First-principles data

AlSeCl$_7$ (P1, #1) by r2SCAN+rVV10 -> heat of formation -1.12 eV per atom
U3BC3 (P4/nmm) by r2SCAN -> magnetization M 0.06 μ_B/atom
Cu$_2$(CO$_3$)Br$_2$ (C2, #5) by r2SCAN+rVV10 -> magnetization M 0.00 μ_B/atom
YbHfO$_3$ (Pnma, #62), nonmagnetic calculation by r2SCAN+U -> heat of formation -3.70 eV per atom
Sr$_3$Fe$_2$O$_5$Br$_2$ (I4/mmm, #139) by r2SCAN+U -> volume per atom 17.1 Å3/atom; vs lab value: volume = 16.56 Å³/atom (diffraction)
CsVMo$_2$O$_8$ (P$\bar{3}$m1, #164) by PBE -> maximum local moment m$_{max}$ 1.30 μ_B, magnetic polarization J 0.10 T, magnitude of the spin polarisation of the Fermi-level density of states 100 %, energetic preference for ferromagnetism over the lowest-lying alternative ordering 0.0 meV per magnetic atom
Ba2SmReO6 (Fm-3m) by PBE -> heat of formation -2.59 eV per atom
RbPmF$_4$ (P4/mmm, #123) by r2SCAN -> density 4.92 g/cm^3, energy relative to competing phases 34 meV atom⁻¹
elpasolite Rb$_2$NaCrF$_6$ by r2SCAN+U -> density 4.04 g/cm^3, energy relative to competing phases -59 meV atom⁻¹
CsRhF$_4$ (P4/mbm, #127) by r2SCAN+rVV10 -> magnetization M 0.00 μ_B/atom
cubic As$_4$O$_6$ by r2SCAN+D4 -> density 3.96 g/cm^3; vs lab value: density = 3890 kg/m³, or 3.89 g/cm³ (cubic (arsenolite))
Ba2MnFeO6 (R-3m) by r2SCAN+U -> maximum local moment m$_{max}$ 3.96 μ_B, magnetic polarization J 0.36 T, energetic preference for ferromagnetism over the lowest-lying alternative ordering -10 meV per magnetic atom